First-principles data

trigonal BaSi2 (space group P-3m1), at 1 GPa
functional: HSE06
cell volume per atom: 24.8 Å^3/atom
lab value: BaSi2 (P-3m1) at ambient pressure: volume 25.20 Å³/atom (diffraction)

Na4Au2PSb (space group Amm2)
functional: PET-OMat-S (machine-learned potential)
cell volume per atom: 24.4 Å^3/atom